DFT results

Calculations on Al2AsP in R3m with PBE+D3(BJ) (remark: doubtful: it includes the strain energy of another functional's geometry) yield an E_f of -0.49 eV atom⁻¹.
Calculations on BiMnSbTe4 in R3m with DFT (LDA) (remark: doubtful: it includes the strain energy of another functional's geometry) yield an E_f of -0.09 eV atom⁻¹.
With PET-OMat-S (machine-learned potential), we obtain for Sc2AlN3 in P21/m an E_f of -1.66 eV atom⁻¹.
Calculations on an ultrathin sheet of In4SSe3 in Cm (number of layers: 1) with r2SCAN+D3(BJ) yield an E_f of -0.63 eV atom⁻¹.
Calculations on NbO10P2Ta in P4mm with DFT-PBEsol yield an E_f of -2.58 eV atom⁻¹.
Calculations on 2H-SnS2 in P-3m1 with PBE+D3 (remark: doubtful: it includes the strain energy of another functional's geometry) yield an E_f of -0.48 eV atom⁻¹. As measured, it has a formation enthalpy of -153 kJ/mol.
Calculations on Sr2PbTiO6 in I4/m with DFT-PBEsol yield an E_f of -2.48 eV atom⁻¹.
Calculations on an ultrathin sheet of BrClN2Ti2 in Pmm2 (number of layers: 1) with PET-MAD-S 1.6+D3(BJ) (machine-learned potential) yield an E_f of -1.77 eV atom⁻¹.
Calculations on C5Ge3Si4Sn4 in Pm with optB86b-vdW (remark: doubtful: it includes the strain energy of another functional's geometry) yield an E_f of 0.48 eV atom⁻¹.
With DFT-PBEsol, we obtain for pyrite-type RuSe2 an E_f of -0.49 eV atom⁻¹. As measured, it has a formation enthalpy of -170.55 kJ/mol.
Calculations on Ga3O6Sc in Cm with MACE-MPA-0 (machine-learned potential) yield an E_f of -2.35 eV atom⁻¹.
Calculations on BiSc3Se2Te4 in Pm with SevenNet-0 (machine-learned potential) yield an E_f of -1.09 eV atom⁻¹.
Calculations on Ge5HfN4O6 in Cm with DFT-PBE (remark: doubtful: it includes the strain energy of another functional's geometry) yield an E_f of -0.99 eV atom⁻¹.
Calculations on C5HfNbTa2Zr in Imm2 with DFT-r2SCAN (remark: doubtful: it includes the strain energy of another functional's geometry) yield an E_f of -0.89 eV atom⁻¹.
Calculations on YNbO4 in P21 with SevenNet-l3i5 (machine-learned potential) yield an E_f of -2.99 eV atom⁻¹.
Calculations on Al5As5GaP in Pm with DFT-PBE yield an E_f of -0.48 eV atom⁻¹.
With PBE+D3(BJ), we obtain for SSe5Sn2V in Cm an E_f of -0.44 eV atom⁻¹.
With DFT-PBEsol, we obtain for LiZnPTe2Se2 in C2 an E_f of -0.33 eV atom⁻¹.
With DFT-PBE, we obtain for AlGa7N8 in F-43m an E_f of -0.57 eV atom⁻¹.
With SevenNet-l3i5 (machine-learned potential), we obtain for Cd3Mg2SeTe4 in Cm an E_f of -0.68 eV atom⁻¹.
With MACE-MPA-0 (machine-learned potential), we obtain for Si4VW in Cmmm an E_f of -0.40 eV atom⁻¹.
With DFT-PBE, we obtain for InN2Sc in Pmmn an E_f of -0.96 eV atom⁻¹.
With PET-OMAD-S+D3(BJ) (machine-learned potential), we obtain for Hf2S6Zr in C2/m an E_f of -1.71 eV atom⁻¹.
Calculations on Pb3Se2Te in Immm with MACE-MPA-0 (machine-learned potential) yield an E_f of -0.51 eV atom⁻¹.